TaAu5 (No. 65) by HSE -> computed band gap 0.0 eV
RbKH2 (No. 160) by MS2 -> computed band gap 3.7 eV
Nb2V3Fe (No. 166) by HSE -> computed band gap 0.0 eV
TaCuAg (P4/nmm) by GGA-PBEsol -> computed band gap 0.0 eV
GeC (P42/mnm), on the lattice of SiC by HSE -> computed band gap 2.9 eV
β-Sn (I41/amd), +1.5% uniaxial strain along [100], other dimensions held by r²SCAN -> computed band gap 0.0 eV; vs measured: unstrained Sn (I41/amd): band gap = 0 eV (a metal, no gap)
InAlS2 (No. 9), on the lattice of InAlSe2 by B1WC -> computed band gap 2.4 eV
Ba3SrGa4Si4 (P-6m2), -1.5% uniaxial strain along [0001] by r²SCAN -> computed band gap 0.0 eV
In3Al2GaSb6 (No. 12) by BLYP -> computed band gap 0.0 eV
RhAsTe (P213) by DFT-LDA -> computed band gap 0.5 eV
V3Te (No. 221) by optB88-vdW -> computed band gap 0.0 eV
In6AlP7 (R3m) by B3LYP+SOC -> computed band gap 1.8 eV
Cu4Zn2Si2Se5S3 (No. 1) by HSE12 -> computed band gap 2.5 eV
Gd3KNa2S6 (No. 12) by B3PW91 -> computed band gap 3.3 eV
MgHg2STe2 (No. 156) by r²SCAN0 -> computed band gap 1.4 eV
Ag3CuAl4 (P4/mmm) by GGA-PBEsol -> computed band gap 0.0 eV
cubic Laves phase ZrNi2 by r²SCAN -> computed band gap 0.0 eV
MgTiGa2 (No. 123) by mTASK -> computed band gap 0.0 eV
Sr2HfS4 (No. 139) by HSE -> computed band gap 1.1 eV
Sr2AuP (No. 166) by HSE -> computed band gap 0.8 eV
Sr2Au2NiO2Se2 (No. 139), on the lattice of Sr2Ag2NiO2Se2 by GGA-PBEsol -> computed band gap 0.0 eV
Ag4Br2I5Cl (No. 8) by HSE06+D3(BJ) -> computed band gap 0.0 eV
CsK3Cl4 (Cmmm), +4.5% biaxial strain in the (010) plane, other dimensions held by HSE -> computed band gap 5.9 eV
ZrHfGe2Sb2 (No. 99), on the lattice of ZrNbGe2Sb2 by HISS -> computed band gap 0.0 eV